Simulation summary

PtSbSe [No. 31]
functional: PBEsol
cell volume per atom: 22.1 Å3/atom

Tl5CoFe4 [No. 123]
functional: LDA
cell volume per atom: 15.8 Å3/atom

Ir2MoTiY [No. 119]
functional: TM
cell volume per atom: 19.0 Å3/atom

Au2ScYSi2 [No. 156], at 8 GPa
functional: MACE-MPA-0 (machine-learned potential)
cell volume per atom: 17.7 Å3/atom

In2PAs [No. 166]
functional: r2SCAN
cell volume per atom: 27.4 Å3/atom

Sr4Zr3O10 [I4/mmm], +2% uniaxial strain along [100]
functional: SevenNet-l3i5+D3(BJ) (machine-learned potential)
cell volume per atom: 15.2 Å3/atom

NaMgSb [P4/nmm], -1% uniaxial strain along [110]
functional: PBEsol
cell volume per atom: 26.9 Å3/atom
lab value: unstrained NaMgSb (P4/nmm): volume = 27.57 Å³/atom (diffraction)

SnCoTa [No. 189]
functional: PBEsol
cell volume per atom: 15.8 Å3/atom